| compound | symmetry | case | functional | remark | result | experiment |
|---|---|---|---|---|---|---|
| Ta3NbW2C3 | P3m1 | P3m1 order with 0% unlike pairs | HSEsol | - | calculated bandgap energy 0.00 eV | - |
| B2 InRh | - | (001) biaxial strain, ε = +1.5% | DFT-PBEsol | - | calculated bandgap energy 0.00 eV | - |
| CO₂ phase I | - | external pressure of 1 GPa | PET-OMAD-S+D3(BJ) (machine-learned potential) | - | average volume per atom 13.2 Å³/atom | CO2 (Pa-3) at ambient pressure: volume = 14.82 Å³/atom (150 K, diffraction) |
| ZnAu2Ga | P63/mmc | - | vdW-DF3-opt2 | - | density of states N(E) averaged over approximately E_F ± 0.2 eV 0.200 states/eV per atom | - |
| Co₃Cu₅Pt₄ | P3m1 | under uniaxial strain of +0.75% in the [112̄0] direction | DFT-HSE06 | - | calculated bandgap energy 0.00 eV | - |
| As₃B₂Ga₂Sb | P3m1 | - | DFT-r2SCAN | - | formation energy from the elements 0.11 eV per atom | - |
| Ba₂IrPtS₆ | Fm3̄m | - | BLYP | - | average volume per atom 24.4 Å³/atom | - |
| CdMgSe2 | P3m1 | - | PBEsol+D3(BJ) | doubtful: it includes the strain energy of another functional's geometry | formation energy from the elements -0.82 eV per atom | - |
| AlFeMn₂V₂ | Cmcm | at the lattice parameters of Nb₂Mn₂FeAl | DFT-r2SCAN | doubtful | density of states N(E) averaged over approximately E_F ± 0.4 eV 0.826 states/eV per atom; spin polarization near E_F -18.88 %; maximum local spin moment 2.654 μ_B | - |
| AgAsS₄Sr | I4̄ | at the lattice parameters of BaAgAsS₄ | DFT-HSE06 | - | mean nearest-neighbour (NN) spacing 2.355 Å; average distance from the Sr site to its 4 nearest neighbors 3.005 Å | - |
| GeH4 | P212121 | - | G0W0+BSE | - | absorption index k at 193 nm 0.000 | - |
| ordered ZnGeP₀.₅As₁.₅ | P1 | under uniaxial strain of +1% in the [100] direction | CHGNet 0.3.0 (machine-learned potential) | - | strain energy per atom 0.196 meV per atom; uniaxial stress σ (positive in tension) 0.282 GPa | - |
| MnN₂Se₂ | P3̄m1 | +3% equibiaxial strain in (0001), other strain components zero | vdW-DF2 | - | density of states N(E) averaged over approximately E_F ± 0.2 eV 0.197 states/eV per atom; spin polarization near E_F -60.37 %; maximum local spin moment 2.962 μ_B | - |
| C18H4F4N4S4 | P-1 | at 4.5 GPa | HISS | - | calculated bandgap energy 1.76 eV | - |
| moganite (SiO2) | C2/c | - | HSE06+BSE | - | binding energy E_b of the lowest-energy direct exciton 1.105 eV; index of refraction at 589 nm (excitons included) 1.603 | SiO2 (amorphous, fused silica glass): refractive index = 1.458 (at 589 nm); SiO2 (α-quartz, P3121): exciton binding energy = 0.6 eV (single crystal, approximate, absorption edge minus first exciton peak) |
| CuSc₂Ti | P4/mmm | under uniaxial strain of -1.5% in the [001] direction | DFT-r2SCAN | - | average volume per atom 18.8 Å³/atom | - |
| AlCrHfRu | F4̄3m | parallel spin configuration | MN12-SX | - | magnetic moment 0.75 μ_B/atom | - |
| C18H8N4O2 | C2/m | at 4 GPa | vdW-DF3-opt2 | doubtful | electron effective mass m* 1.13 m_e | - |
| ordered In₁.₅Ga₁.₅NAs₂ | P3m1 | - | DFT-PBEsol | - | frequency of the lowest Γ-point optical mode (negative values denote imaginary frequencies) 31.00 cm^-1 | - |
| C₅H₅Cl₃Ti | P2₁/m | external pressure of 0.5 GPa | DFT (LDA) | - | calculated bandgap energy 2.45 eV | - |
| Ga2Bi2Se5 | P-3m1 | - | DFT-HSE06 | doubtful: it includes the strain energy of another functional's geometry | formation energy from the elements -0.36 eV per atom | - |
| Sc2Cu6Ge | C2/m | - | DFT-r2SCAN | - | density of states N(E) averaged over approximately E_F ± 0.2 eV 0.485 states/eV per atom | - |
| Fe₈Ge₄Li₃Zn | I4/mmm | - | PBEsol+DMFT | - | maximum PM-phase persistent d-shell moment 1.340 μ_B; largest unscreened (instantaneous) d-shell local moment 2.079 μ_B; mass enhancement factor 3.315 | - |
| Mo₅Nb₄Ti | P4/mmm | - | DFT-r2SCAN | doubtful | density of states N(E) averaged over approximately E_F ± 0.2 eV 0.834 states/eV per atom | - |
| Mg₂Pb₃Se₅ | R3̄m | (112̄0) biaxial strain, ε = +2% | DFT-HSE06 | - | average volume per atom 26.2 Å³/atom | - |
| OZn | P3m1 | +2.4% axial strain along [112̄0] at fixed cross-section | DFT-HSE06 | - | calculated E_g^dir 2.345 eV; median of the energy distribution of optical transitions 9.845 eV | unstrained OZn (wurtzite, P63mc): band gap = 3.37 eV (bulk) |
| SrCuBi | P-6m2 | - | DFT-PBEsol | without LO-TO splitting | highest optical phonon frequency at Γ 177 cm^-1 | - |
| Rh₃W | P6₃/mmc | - | HSEsol | - | calculated bandgap energy 0.00 eV | - |
| Mg2Zn3SSe4 | R3m | +3% biaxial strain in the (10-10) plane | DFT-r2SCAN | - | average volume per atom 24.2 Å³/atom | - |
| Ca3HfMn2O9 | P-3m1 | on the lattice of Sr3HfMn2O9 | SCAN0 | - | calculated bandgap energy 4.21 eV | - |
| ordered Hg₀.₂Zn₀.₈S₀.₄Se₀.₆ | R3m | - | DFT-PBEsol | - | formation energy from the elements -0.59 eV per atom | - |
| AgCu | P2₁/m | under uniaxial strain of -0.75% in the [001] direction | DFT-r2SCAN | - | average volume per atom 14.4 Å³/atom | - |